DFT-HSE06 predicts that Co3PdNi2 (P2/m, no. 10) has a calculated band gap of 0.0 eV. DFT-PBEsol gives Y4N2STeSe (P-1, no. 2) (P-1 site ordering, fraction of unlike pairs = 60%) an energy relative to the Cm order of 5.685 meV/atom. DFT-PBEsol predicts that FeCu12In3 (P4/mmm, no. 123) has an energy of formation of 0.1 eV/atom. rev-vdW-DF2 gives TiPt3S3Te4Se (Cm, no. 8) (+2.4% biaxial strain parallel to (100), zero out-of-plane strain) a density of states within about 0.4 eV of the Fermi level of 0.338 states/eV per atom, an energy relative to the unstrained cell of 12.36 meV/atom and a mean in-plane stress, positive in tension of 3.510 GPa. DFT-PBEsol predicts that KTlAu2I4 (I222) (-2.4% biaxial strain in the (010) plane) has a volume of 36 Å³/atom. DFT-HSE06 predicts that LaIrPdSb2 (P4/nmm) (-4.5% uniaxial strain along [001]) has a calculated band gap of 0.0 eV. DFT-r2SCAN predicts that VMnFeGa (F-43m, no. 216) (uniaxial strain ∥ [111]: +3.6%, transverse dimensions constant) (remark: doubtful) has a uniaxial stress, positive in tension of 7.911 GPa. DFT-PBEsol predicts that PdAuCu2In8 (I4/mmm, no. 139) has a volume of 21 Å³/atom. DFT-PBEsol predicts that CaLiSb2 (I4/mmm, no. 139) has a density of 4.925 g/cm³, a mean distance to the nearest neighbour of 2.936 Å, a lattice constant a of 4.337 Å, a lattice constant c of 20.84 Å and a mean distance from the Li site to its 8 nearest neighbours of 2.902 Å. DFT (LDA) gives AsFI2 (Cm, no. 8) (remark: doubtful) a volume of 28 Å³/atom. MVS predicts that Tl6OSe2 (P-3m1, no. 164) has a calculated band gap of 0.3 eV. BEEF-vdW gives VFeNi2 (P4/mmm, no. 123) (remark: doubtful) a volume of 11 Å³/atom. DFT-r2SCAN gives alpha-SrSiO3 (under biaxial strain of -0.5% in the (010) plane) a lattice constant a of 12.29 Å, a lattice constant b of 7.193 Å, a lattice constant c of 10.86 Å, a density of 3.654 g/cm³, a mean distance to the nearest neighbour of 1.782 Å and a shortest distance from Si to its first shell of neighbours of 1.592 Å. In experiments on SrSiO3 (C2/c), a = 12.305, b = 7.129, c = 10.861 Å (single crystal, single-crystal diffraction, on the paper's own axes). In experiments on unstrained SrSiO3 (monoclinic, C2/c), the density is 3.65 g/cm³. DFT-HSE06 gives Mn5Pb2Al (I4/mmm, no. 139) (remark: doubtful: it relaxed to a cell whose proportions differ from the given one's by over 8%) a bulk modulus of 40 GPa. DFT-PBEsol gives CdZn4Te5 (R-3m) a volume of 24 Å³/atom. DFT-HSE06 gives Tl2VSCl5 (I4mm, no. 107) (under biaxial strain of +1% in the (001) plane) a calculated band gap of 2.0 eV.